Computed values

Crystal	Symmetry	System	Theory	Remark	Result	experimental value
Mg3CdZn2S6	P3m1	-	PET-OMat-S (machine-learned potential)	-	formation energy from the elements -1.1 eV atom⁻¹	-
TaVS5	Pmm2	at 9 GPa	DFT-r2SCAN	-	magnetization M 0.0 Bohr magnetons per atom	-
SrNaIn2	No. 225	-1.6% uniaxial strain along [110]	DFT-PBE	without LO-TO splitting	highest phonon wavenumber at q = 0 (without LO–TO splitting) 147 cm-1	-
MgSb2	No. 139	-	DFT-PBEsol	-	atomic volume 24 Å³ per atom	-
Si5GeN8	No. 9	+4.5% shear strain between [001] and [010]	AM05	doubtful	directional harmonic mean hole mass ⟨1/mh*⟩⁻¹ 1.384 m_0	-
K3VB2O6	No. 58	-	PBE+U	-	atomic volume 13 Å³ per atom	-
SnPtS4	No. 156	+1.6% biaxial strain in the (0001) plane	PBE+D3(BJ)	-	εs 16	-
CsCl-type AlRu	-	-	TPSS	-	DOS within ~0.2 eV of EF 0.797 states/eV per atom; average vF 5.524 10⁵ m/s	-
rock-salt SnS	Fm-3m	-	RPBE	-	atomic volume 26 Å³ per atom	volume 24.39 Å³/atom (diffraction)
LaBiAl2O6	No. 132	-	HSE06@PBE	-	theoretical energy band gap 4.2 eV	-
CaCd2P2	No. 164	at 3 GPa	PBE+D3	-	CBM effective mass 0.15 m_0	-
Mo2SSe3	-	sheet, -0.8% biaxial strain in its plane	DFT (LDA)	-	directional harmonic mean hole mass ⟨1/mh*⟩⁻¹ 0.702 m_0; strain energy 1.857 meV atom⁻¹; avg. in-plane σ2D (tension > 0) -1.268 N/m	-